Computed values

Compound & Space group & System & Method & Remark & Result & measured \\
\hline
SiO₂ & Ibam & vanadium incorporated on the Si sublattice (site 2 of 2), substituted fraction x = 1/12 & SOGGA & doubtful: it includes the strain energy of another functional's geometry & substitutional energy 2.5 eV & - \\
Pt₃Au₂Cu₄ & C2/m & (100) surface, film 16.0 angstroms in thickness & GGA-PBEsol & - & electronic DOS in a window of about ±0.2 eV centered on the Fermi energy 0.532 states/eV per atom & - \\
TaFePt₂ & I4/mmm & (100) surface, film 7.7 angstroms in thickness & v2-sregTM & - & E_vac − E_F 4.9 eV & - \\
WMoGeSi₃ & Cmcm & (010) surface, film 7.9 angstroms in thickness & GGA-PBEsol & - & electronic DOS in a window of about ±0.2 eV centered on the Fermi energy 0.526 states/eV per atom & - \\
Ti3ZnAl2 & P4/mmm & (101) surface, 10.8 Å film & vdW-DF-cx & - & electronic DOS in a window of about ±0.2 eV centered on the Fermi energy 1.059 states/eV per atom & - \\
Zr₂TaRh & P4/mmm & W(Ta), substituted fraction x = 1/8 & r²SCAN & - & a 3.299 Å; lattice parameter c 6.929 Å; average distance from the impurity site to the 14 nearest atoms 3.124 Å; atomic volume change ΔΩ/Ω_0 -0.446 % & - \\
M-YTaO₄ & C2/c & Ir(Ta), substituted fraction x = 1/4 & DD-r2SCANH & - & calculated max. energy gap near E_F 2.528 eV; calculated HOMO-LUMO energy gap ΔE_HL 2.528 eV; net spin magnetic moment per cell 2 μ_B; maximum local spin moment 0.969 μ_B & undoped YTaO4 (C2/c): optical gap 5.0 eV (single crystal, absorption edge from Tauc plots of polarized transmittance) \\
Cd3SnSe4 & I-42m & Pb substituting for Sn, 1 in 4 & r2SCAN-L & doubtful: it includes the strain energy of another functional's geometry & substitutional energy -0.6 eV & - \\
trigonal silver fulminate (AgNCO) & - & - & r2SCAN+D4 & doubtful: it includes the strain energy of another functional's geometry & ΔE_f 0.3 eV per atom & - \\
Cd₆HgS₆Se & R3m & neutral v(S) (site 2 of 6), 42-atom simulation cell & GGA-PBEsol & - & mean radial displacement of the defect's first coordination shell (positive outward) -0.395 Å; max. displacement of host atoms 0.814 Å & - \\
MgZr₉In₂ & P4/mmm & Al(Mg), substituted fraction x = 1/4 & r²SCAN & - & substitutional energy -1.5 eV & - \\
SrMgSc₂Au₄ & R-3m & - & HSE & - & electronic DOS in a window of about ±0.4 eV centered on the Fermi energy 0.513 states/eV per atom & - \\
KNaSr₂Br₆ & R3 & neutral v(Br) (site 1 of 2), 30-atom simulation cell & GGA-PBEsol & - & net spin magnetic moment per cell 1 μ_B; maximum local spin moment 0.053 μ_B & - \\
La₂TaN₃O & Immm & (100) surface, film 9.9 angstroms in thickness & HSE & - & surface energy σ 1.3 J/m² & - \\
SrNiF₄ & - & (010) surface slab, roughly 7 angstroms thick, using the ordered phase's crystallographic axes & BEEF-vdW & not the ground state & maximum local spin moment 1.698 μ_B & - \\
Au₆InSn₃ & Cmc2₁ & (110) surface, film 13.9 angstroms in thickness & GGA-PBEsol & - & E_vac − E_F 4.5 eV & - \\
B5As3Sb2 & C2 & (100) surface, 7.8 Å film & HISS & - & calculated minimum direct band gap 0.890 eV & - \\
ScBr₃ & - & Te(Br) in a sheet, substituted fraction x = 1/24 & r²SCAN & - & VBM depth below vacuum 6.7 eV & - \\
V₂Ru & - & (0001) surface slab, around 13 Å thick, {111} surface in the parent cubic setting, substitutional Ta on the outermost V sites & optB86b-vdW & - & E_vac − E_F 3.7 eV & - \\
Sc₃Si₅ & P31m & - & rMS-RPBEl & - & electronic DOS in a window of about ±0.4 eV centered on the Fermi energy 0.347 states/eV per atom & - \\
NiCu₄ & - & (110) surface slab, around 8 Å thick, {210} surface in the parent cubic setting, substitutional Co on the outermost Cu sites & r²SCAN & - & electronic DOS in a window of about ±0.2 eV centered on the Fermi energy 0.662 states/eV per atom; spin polarisation near the Fermi level -44.97 %; maximum local spin moment 2.103 μ_B & - \\
ZrOTe & P4/nmm & sheet, 1 layer & LDA & - & EA 4.7 eV & - \\
Nb₃HfO₈ & Pmmm & - & GGA-PBEsol & - & volume 12 A^3/atom & - \\
NbAs₂ & C2/m & Fe(As) (8-fold site), substituted fraction x = 1/24 & PBEsol+SOC & - & net spin magnetic moment per cell 1.022 μ_B; maximum local spin moment 2.239 μ_B; maximum absolute local orbital moment 0.069 μ_B & - \\